Within DFT (PBE), α-cristobalite SiO2 (space group P41212) is found to have a cell parameter a of 5.092 Å, a unit-cell edge length c of 7.111 Å, a crystallographic density D$_x$ of 2.165 g/cm^3, a mean NN distance of 1.625 Å and a shortest Si nearest-neighbor distance of 1.625 Å. Experiment gives it a = 4.97, c = 6.92 Å (α cristobalite) and a density of 2.3 g/cm³ (cristobalite, listed as specific gravity).
Within MACE-MPA-0 (machine-learned potential), VSiO4 (space group I41md) is found to have a bulk modulus of 248 GPa.
orthorhombic InAl$_5$P$_2$As$_4$ (space group Pmm2, no. 25) was studied in DFT (PBEsol), where its calculated lowest direct band-gap energy E$_{dir}$ equals 1.276 eV.
Within rev-vdW-DF2, NbWVSi6 (space group Fmm2) is found to have a formation energy per atom of -0.3 eV/atom.
triclinic ZrHfTi$_2$O$_8$ (space group P$\bar{1}$, no. 2) (+1% (001) biaxial strain) was studied in DFT (PBE), where its electron band mass equals 1.08 mₑ.
rhombohedral PbSiP$_2$ (space group R3m, no. 160) was studied in r²SCAN+rVV10, where its electron band mass equals 0.31 mₑ.
Within DFT (PBEsol), monoclinic Co$_2$InSb (space group C2/m, no. 12) (-4.5% (100) biaxial strain) is found to have a longest Sb–neighbour distance in the first coordination sphere of 2.589 Å and a strain perpendicular to the (100) plane of 5.050 %.
Within DFT (PBEsol), triclinic Ga$_2$ScAlO$_6$ (space group P1, no. 1) (+1.5% (100) biaxial strain) (remark: doubtful) is found to have a directional harmonic mean hole mass ⟨1/m$_h$*⟩⁻¹ of 3.370 mₑ.
hexagonal Ti$_2$SbP$_2$ (space group P6$_3$/mmc, no. 194) was studied in rev-vdW-DF2, where its calculated band gap E$_g$ equals 0.0 eV.
Within Stillinger-Weber (force field), trigonal ordered Hg$_{0.5}$Zn$_{0.5}$Te (space group P3m1, no. 156) (ε_[0001] = +1%, uniaxial) is found to have a min. optical phonon freq. at Γ (imag. as negative) of 45.94 cm^-1.
Hf2VCN2 (space group Imm2) was studied in DFT (r2SCAN) (remark: not the ground state; doubtful), where its electronic DOS in a window of about ±0.2 eV centered on the Fermi energy equals 0.481 states/eV per atom.
monoclinic ordered Ge$_{0.1875}$Si$_{0.8125}$ (space group Cm, no. 8) (ε_[100] = +2%, uniaxial) was studied in Tersoff (force field), where its average volume per atom equals 21 Å^3/atom.
Within DFT (PBEsol), orthorhombic Al$_4$P$_2$AsSb (space group Pmm2, no. 25) (+3% [001] uniaxial strain, lateral dimensions fixed) is found to have a mean NN distance of 2.458 Å, a shortest Al–X distance (X in the first shell) of 2.429 Å and a longest Al–neighbour distance in the first coordination sphere of 2.643 Å.
Within PBE+D3(BJ), 1T-PtSe2 (space group P-3m1) (-3% biaxial strain in the (0001) plane, other dimensions held) (remark: without LO-TO splitting) is found to have a highest-frequency Γ mode without LO–TO splitting of 227 cm^-1.
rock-salt boron nitride was studied in DFT (LDA), where its average volume per atom equals 5 Å^3/atom. Experimentally, BN (F-43m) has a volume of 5.91 Å³/atom (diffraction).
Within hybrid DFT (HSE06), monoclinic H$_4$MnO$_2$BrCl (space group Cm, no. 8) (ε_[010] = +0.5%, uniaxial) is found to have a magnetic moment per atom of 0.6 μB/atom.
orthorhombic VNi$_3$Si$_8$ (space group Cmmm, no. 65) was studied in PET-OMat-S (machine-learned potential), where its bulk modulus equals 134 GPa.
Within hybrid DFT (HSE06), a sheet of ZrVSe$_2$Te$_2$ (strained +1.6% along both in-plane axes) is found to have a magnetic moment per atom of 0.3 μB/atom.
SnSiO4 (space group P21) was studied in HSE06@PBE, where its calculated band gap E$_g$ equals 4.9 eV.
Within SCAN, orthorhombic VSnS$_4$ (space group Cmmm, no. 65) (remark: doubtful: it includes the strain energy of another functional's geometry) is found to have a formation energy per atom of -0.6 eV/atom.
orthorhombic BaCd$_2$Sb$_2$ (space group Cmc2$_1$, no. 36) was studied in PET-OMat-S (machine-learned potential), where its min. optical phonon freq. at Γ (imag. as negative) equals -40.37 cm^-1.
Within CHGNet 0.3.0 (machine-learned potential), hexagonal SbIn$_2$Bi$_3$ (space group P$\bar{6}$m2, no. 187) (-1.5% (10$\bar{1}$0) biaxial strain) is found to have an E$_{strain}$ of -2.122 meV/atom and an average in-plane stress (tensile positive) of 0.202 GPa.
Within DFT (PBE), rhombohedral RbNiP$_3$O$_9$ (space group R3, no. 146) (lattice fixed to that of KNiP$_3$O$_9$) is found to have a maximum atom-resolved spin moment of 1.640 Bohr magnetons.
A sheet of HfSSe was studied in DFT (PBE), where its calculated band gap E$_g$ equals 0.7 eV.